| Formula | Space group | Case | Functional | Remark | Result | experimental value |
|---|---|---|---|---|---|---|
| PbZr₃O₄F₆ | Fm3̄m, no. 225 | at 4 GPa | HSE06@PBE | - | calculated Eg (direct) 4.968 eV | - |
| TaVC₂ | P6₃mc, no. 186 | - | DFT-PBEsol | - | formation energy -0.1 eV atom⁻¹ | - |
| TiSi₄C₅ | R3m, no. 160 | - | DFT (LDA) | - | cell length a 3.097 angstrom; unit-cell parameter c 38.48 angstrom; density 3.433 g/cm3; mean NN distance 1.889 angstrom; distance from titanium to the closest atom in its first coordination shell 1.963 angstrom; longest Ti bond length in the first coordination shell 2.050 angstrom | - |
| SrAl₂Si₂ | P3̄m1, no. 164 | +1.5% biaxial strain in the (0001) plane | DFT-PBE | - | cell length a 4.270 angstrom; unit-cell parameter c 7.372 angstrom; density 2.821 g/cm3; mean NN distance 2.691 angstrom; distance from strontium to the closest atom in its first coordination shell 3.198 angstrom; longest Sr bond length in the first coordination shell 3.198 angstrom | unstrained SrAl2Si2 (trigonal CaAl2Si2-type, P-3m1): a = 4.19, c = 7.429 Å (powder XRD) |
| Lu₄IrAuAg₂ | R3̄m, no. 166 | - | DFT-PBEsol | - | DOS near EF (about ±0.2 eV) 0.562 states/eV per atom | - |
| HfZr₄N₅ | R3̄m, no. 166 | +2% biaxial strain in the (0001) plane | DFT-PBE | - | lattice strain Δd/d0 of the (0001) planes -1.652 % | - |
| V₃O₅F | Pc, no. 7 | - | DFT (r2SCAN) | - | highest spin magnetic moment among all atomic sites 1.740 μ_B | - |
| AgGaSn₂O₆ | R3, no. 146 | - | SevenNet-0 (machine-learned potential) | - | bulk modulus K 139 GPa | - |
| aluminum arsenide | - | - | GW (G0W0@PBE) | - | calculated energy band gap 2.0 eV | band gap = 2.16 eV (approximate) |
| InYAl₂N₄ | P4̄2m, no. 111 | - | DFT-PBEsol | - | me* 0.22 m_e | - |
| TiMoN2 | P3m1 | - | SevenNet-l3i5 (machine-learned potential) | without LO-TO splitting | highest optical phonon frequency at Γ 565 1/cm | - |
| Si2CGe | I-42d | +1.5% biaxial strain in the (100) plane | DFT-PBEsol | without LO-TO splitting | highest optical phonon frequency at Γ 685 1/cm | - |
| In₄Al₂N₃As₃ | P3m1, no. 156 | - | SevenNet-l3i5 (machine-learned potential) | - | stiffness matrix element C44 21.74 GPa | - |
| Y₂In₂AlN₅ | R3̄m, no. 166 | - | DFT-PBE | - | me* 0.38 m_e | - |
| ScY₃O₆ | P3̄m1, no. 164 | - | DFT-PBEsol | doubtful | mh* (harmonic average over directions) 2.323 m_e | - |
| AuCu₅Sn₆ | P3̄m1, no. 164 | -1.5% uniaxial strain along [0001] | DFT (r2SCAN) | - | V/N 19 Å³/atom | - |